Simulation summary

r²SCAN predicts that La₃BiO₄Se₃ [Amm2, No. 38] has a ρ of 6.71 g cm⁻³, a formation energy with respect to competing phases of 25 meV per atom and an E_coh of 5.56 eV per atom.
HSE gives C2SF6 [P21/m] a calculated electronic band gap of 6.47 eV.
r²SCAN gives magnesium chromite(100) surface [Fd3̄m, No. 227] a surface formation energy of 1.61 J/m2.
RPBE against the same mixture relaxed again predicts that Lu₂Hf₂N [P3̄m1, No. 164] (compare: mixture) has an energy above the competing-phase mixture (RPBE) of 116 meV per atom.
r2SCAN+U predicts that Li₂Al₂VO₅ [P1̄, No. 2] has a bulk modulus B_0 of 163 GPa.
r2SCAN with spin-orbit coupling gives Cs₄LiAg₃Te₂S₂ [P2, No. 3] a r2SCAN spin splitting at the conduction band minimum of 0.000 meV, a linear spin-splitting coefficient at the conduction band minimum (r2SCAN) of 0.05 eV Å, a relative weight of the Rashba component in the r2SCAN conduction-band-edge spin texture of 0.00 % and a valley splitting Δ_v of the valence band edge at the r²SCAN level of 0.000 meV.
HSE gives orthorhombic perovskite NaCoF₃ a net magnetic moment μ of 0.00 μB/atom.
r²SCAN predicts that RuAuAl₂ [P4/mmm, No. 123] has a net magnetic moment μ of 0.00 μB/atom.
LDA gives rock-salt magnesium selenide [Fm3̄m, No. 225] a bulk modulus B_0 of 69 GPa. As measured, it has a bulk modulus of 62.8 GPa (powder, energy-dispersive X-ray diffraction under pressure).
LDA predicts that Ti₇CdC₆H₂ [R3̄m, No. 166] has an average volume per atom of 9.9 Å^3/atom.
HSE gives Be₃Ge₂SiAs₆ [Fdd2, No. 43] a calculated direct gap E_g^dir of 1.66 eV and a calculated energy gap including spin-orbit interaction of 1.31 eV.
r²SCAN predicts that ScZrAs₂(101̄4) surface [R3̄m, No. 166] has a surface formation energy of 0.73 J/m2.
HSE gives RuOsTe₄ [P2₁2₁2₁, No. 19] a calculated direct gap E_g^dir of 1.16 eV and a calculated energy gap including spin-orbit interaction of 1.12 eV.
r²SCAN gives Ti₄MoN₆ [C2/m, No. 12] a surface energy weighted by Wulff facet area fractions of 1.28 J/m2, an area fraction of the dominant facet family in the Wulff shape of 63 %, a particle flatness (Wulff model) of 1.02, a particle elongation (Gibbs–Wulff construction) of 1.01, a Wulff shape sphericity Ψ of 0.82 and a formation energy of a 5-nanometer particle of -1.409 eV per atom.
r2SCAN+rVV10 gives LiPaO₃ [Cmcm, No. 63] a ρ of 8.37 g cm⁻³, a formation energy with respect to competing phases of -39 meV per atom and an E_coh of 6.86 eV per atom.
HSE gives B₃Se₂S [C2/m, No. 12] a calculated electronic band gap of 3.46 eV.
r²SCAN gives the (100) surface of Co4Sc3Cr2V3O16 [P21] a surface formation energy of 1.30 J/m2.
r2SCAN+rVV10 gives Mg₂PdO₄ [P4₁22, No. 91] a ρ of 4.81 g cm⁻³, a formation energy with respect to competing phases of -12 meV per atom and an E_coh of 4.78 eV per atom.
the study of a defect (r2SCAN, against HSE06's band edges) predicts that Ni on Cu's site in CsCuSnS3 [P4/mcc] has a ΔH_f of the defect at E_F = E_VBM + E_g/2 in its most favorable growth limit of 0.77 eV.
r²SCAN gives KSnSbO3 [P213] a calculated electronic band gap of 2.17 eV.
r²SCAN gives AgScZrTiTe6 [P312] a ρ of 6.04 g cm⁻³, a formation energy with respect to competing phases of 25 meV per atom, an E_coh of 4.00 eV per atom and a DOS(E_F) of 0.16 per eV per atom.
RPBE gives La₂GaAl₃(0001) surface [R3̄m, No. 166] an adsorption energy of intact N₂ (RPBE) of -0.17 eV.
r²SCAN gives the (001) surface of BaSc2OsGe [P4/nmm] an E_vac − E_F of 1.79 eV.
r2SCAN+rVV10 gives RbAg₂AsS₄ [P3₁21, No. 152] a modulus of elasticity in shear of 16 GPa and a Young's modulus of 43 GPa.